{"formula": "hexagonal FeBaO3", "lab value": "FeBaO3 (R3m): volume = 13.08 Å³/atom (293 K, diffraction)", "xc": "r2SCAN", "volume [Å³/atom]": 12.5}